Computed values

* Y2Cr2S5 (space group P2_1/c): r2SCAN+rVV10 crystal density 4.09 g/cm^3, formation energy ΔEcp relative to the most competing phases 28 meV per atom, crystal binding energy relative to isolated atoms 5.23 eV atom⁻¹
* SrZn2MoN4 (space group Pna2_1): DFT (r2SCAN) enthalpy of formation -0.52 eV atom⁻¹
* SrAcFe3O7 (space group P2_1): r2SCAN+U bulk elastic modulus 95 GPa
* Hg2GeTe4 (space group I-4): r2SCAN+rVV10 bulk elastic modulus 33 GPa
* ScTi3O6 (space group C2): r2SCAN+U atomic volume 11.5 Å³ per atom
* MgRu5 (space group C2/m): DFT (r2SCAN) atomic volume 14.7 Å³ per atom
* FeTa3N6 (space group P-1): DFT (r2SCAN) highest magnetic moment on any atom 3.46 Bohr magnetons, magnetic polarization J 0.00 T, lowest energy among non-FM spin configurations, referenced to FM -194 meV per magnetic atom
* BeF2 (space group P2_1/c): r2SCAN0 atomic volume 12.0 Å³ per atom [measured: BeF2 (P6222): volume = 12.43 Å³/atom (diffraction)]
* corundum-type Mg4Nb2O9: DD-r2SCANH with spin-orbit coupling calculated energy gap 6.46 eV
* NiMnTi2N4 (space group P4/mmm): DFT (r2SCAN) crystal density 5.93 g/cm^3, formation energy ΔEcp relative to the most competing phases 51 meV per atom, crystal binding energy relative to isolated atoms 5.64 eV atom⁻¹, N(EF) 0.29 per eV per atom
* Hf2CuSi3 (space group Pmmn): DFT (r2SCAN) enthalpy of formation -0.60 eV atom⁻¹
* Mn2MoO6 (space group Pnma): r2SCAN+U net magnetization 0.00 Bohr magnetons per atom
* MnRhO2(SeO3) (space group P21/c): r2SCAN+U+rVV10 calculated Eg^dir 1.07 eV
* ZrTcO4 (space group I4_1md): DFT (r2SCAN) net magnetization 0.00 Bohr magnetons per atom
* Ru7C (space group P-3m1): DFT (r2SCAN) enthalpy of formation 0.06 eV atom⁻¹
* Fe2Ru3RhSn2 (space group Amm2): DFT (r2SCAN) calculated energy gap 0.00 eV
* AlPS4 (space group I222), (013) surface: r2SCAN+rVV10 γ_surf 0.13 J m-2
* TlGeSe3 (space group Pbca): DFT (r2SCAN) enthalpy of formation -0.35 eV atom⁻¹
* PbSnSe2 (space group R-3m), (10-14) surface: r2SCAN+rVV10 γ_surf 0.35 J m-2
* Au7Sn2C (space group C2/m): DFT (r2SCAN) net magnetization 0.00 Bohr magnetons per atom
* Cr2CoGa (space group P3m1): DFT (r2SCAN) net magnetization 0.07 Bohr magnetons per atom
* Y2CoNi (space group I4_1md): DFT (r2SCAN) highest magnetic moment on any atom 1.51 Bohr magnetons, magnetic polarization J 0.00 T, magnitude of the spin polarization at the Fermi level 0.00 %, lowest energy among non-FM spin configurations, referenced to FM -20 meV per magnetic atom
* CrTiO3 (space group P-1): r2SCAN+U G 97 GPa, Young's modulus 252 GPa
* Zr3PtB3 (space group Cmcm): DFT (r2SCAN) (remark: the magnetic order is undecided) highest magnetic moment on any atom 0.14 Bohr magnetons, magnetic polarization J 0.01 T, magnitude of the spin polarization at the Fermi level 3 %, lowest energy among non-FM spin configurations, referenced to FM 3 meV per magnetic atom